HfO3Sr (space group #62); HSE06; calculated direct band gap 5.86 eV [experiment: HfO3Sr (Pnma): band gap = 6.1 eV (film, spectroscopic ellipsometry)]
NbNdO6Ti (space group #33); r2SCANh (remark: 4f levels left out); calculated direct band gap 4.36 eV